Computed values

Formula & Symmetry & System & Functional & Remark & Result & experiment \\
\hline
ordered Zn$_{2}$Al$_{0.5}$Ga$_{1.5}$O$_{5}$ & No. 42 & - & MACE-MPA-0 (machine-learned potential) & - & volume per atom 11.0 Å³ per atom & - \\
Sc2Co3Ir3B4 & Cmmm & - & HSE & doubtful: it relaxed to a cell whose proportions differ from the given one's by over 8% & compression modulus 257 GPa & - \\
molybdenum trisulphide & No. 74 & - & r²SCAN & - & mean density of states in a window of roughly ±0.2 eV centred on E$_{F}$ 0.678 states/eV per atom & - \\
half-Heusler ZrPtPb & - & - & r²SCAN & without LO-TO splitting & highest phonon wavenumber at q = 0 (without LO–TO splitting) 173 cm^-1 & - \\
In$_{5}$NP$_{4}$ & No. 160 & uniaxial [0001] strain of -3% & GFN1-xTB (tight binding) & - & E(ε) − E(0) 5.889 meV/atom; uniaxial stress σ (positive in tension) -2.529 GPa & - \\
Li$_{2}$CdSnSe$_{2}$Te$_{2}$ & No. 5 & - & TPSS & - & hole conductivity effective mass (directional harmonic mean) 0.428 m0 & - \\
La2S2HF & P-6m2 & - & SCAN & - & volume per atom 18.8 Å³ per atom & - \\
HfCrPt$_{4}$ & No. 47 & fixed HfMoPt$_{4}$ cell & rev-vdW-DF2 & - & mean density of states in a window of roughly ±0.2 eV centred on E$_{F}$ 0.763 states/eV per atom; DOS spin polarization near E$_{F}$ 24.79 %; maximum site-projected spin moment 2.146 Bohr magnetons & - \\
Cu2ZnSnS4 & I-4 & +1.2% biaxial strain in the (001) plane & GGA-PBEsol & - & volume per atom 19.6 Å³ per atom & unstrained Cu2ZnSnS4 (I-4): volume 20.02 Å³/atom (293 K, diffraction) \\
lutetium orthotantalate & No. 36 & - & HSE & - & theoretical lowest direct band-gap energy E$_{dir}$ 5.409 eV & - \\
KLiS & P63/mmc & - & HSE & - & volume per atom 22.8 Å³ per atom & - \\
MgGa$_{4}$P$_{4}$S & No. 160 & - & GGA-PBEsol & doubtful & static dielectric constant ε$_{0}$ 11.7 & - \\
Ag$_{9}$Li & No. 123 & - & SOGGA & doubtful & mean density of states in a window of roughly ±0.2 eV centred on E$_{F}$ 0.249 states/eV per atom & - \\
ordered SnS$_{0.2}$Se$_{0.6}$Te$_{0.2}$ & No. 160 & uniaxial [0001] strain of +1.5% & HSE & - & theoretical band-gap energy 0.33 eV & - \\
PbCdSn$_{2}$Se$_{4}$ & No. 12 & (010) biaxial strain, ε = -1.5% & GGA-PBEsol & - & E(ε) − E(0) 3.463 meV/atom; mean in-plane stress σ$_{∥}$ (positive = tensile) -1.456 GPa & - \\
tantalum(IV) fluoride & No. 139 & (001) biaxial strain, ε = -3% & rVV10 & - & mean density of states in a window of roughly ±0.2 eV centred on E$_{F}$ 0.585 states/eV per atom; E(ε) − E(0) 26.14 meV/atom; mean in-plane stress σ$_{∥}$ (positive = tensile) -11.70 GPa & - \\
Au2B2STe2Se & C2 & - & v2-sregTM & - & effective mass of electrons 0.25 m0 & - \\
TaGe & No. 198 & - & vdW-DF-cx & - & volume per atom 16.7 Å³ per atom & - \\
Co$_{5}$Pd & No. 164 & 15 GPa & r²SCAN & - & lowest zone-center optical phonon frequency (negative if imaginary) 75.41 cm^-1 & - \\
HfMnCoGe & No. 216 & - & GAM & doubtful: the gap is so narrow that the bands may be crossed or inverted & theoretical lowest direct band-gap energy E$_{dir}$ 0.105 eV & - \\
ordered AgInSe$_{1.5}$Te$_{0.5}$ & No. 5 & - & GGA-PBEsol & - & volume per atom 28.6 Å³ per atom & - \\
ordered Hg$_{0.4}$Zn$_{0.6}$Se & No. 160 & - & GW (G₀W₀@r2SCAN) & - & theoretical lowest direct band-gap energy E$_{dir}$ 0.587 eV & - \\
MgY$_{2}$HfO$_{6}$ & No. 146 & - & SevenNet-0 (machine-learned potential) & - & formation enthalpy -3.39 eV atom⁻¹ & - \\
Ba$_{2}$Cu$_{3}$S$_{5}$ & No. 65 & +3% (001) biaxial strain, out-of-plane dimension fixed & N12 & - & mean density of states in a window of roughly ±0.2 eV centred on E$_{F}$ 0.376 states/eV per atom; E(ε) − E(0) 18.80 meV/atom; mean in-plane stress σ$_{∥}$ (positive = tensile) 4.264 GPa & - \\